First-principles data

TbB2 in P6/mmm by AM05 → E_form -0.58 eV/atom
Y2Mo4O15 in P21/c by rev-vdW-DF2 → a-axis lattice constant 6.810 Å, length of lattice vector b 9.640 Å, cell length c 10.575 Å, angle β between lattice vectors a and c 105.50 degrees; vs measured: a = 6.811, b = 9.583, c = 10.512 Å (monoclinic, single crystal, 293 K, single-crystal X-ray diffraction, on the paper's own axes)
Rh₂VSn intermetallic in I4/mmm, No. 139 by DFT (PBEsol) → average volume per atom 14.8 Å³ per atom; vs measured: volume = 15.04 Å³/atom (diffraction)
α-nickel(II) sulfide by rVV10 → E_form -0.28 eV/atom; vs measured: formation enthalpy = -92.8 kJ/mol (NiAs type, 298 K)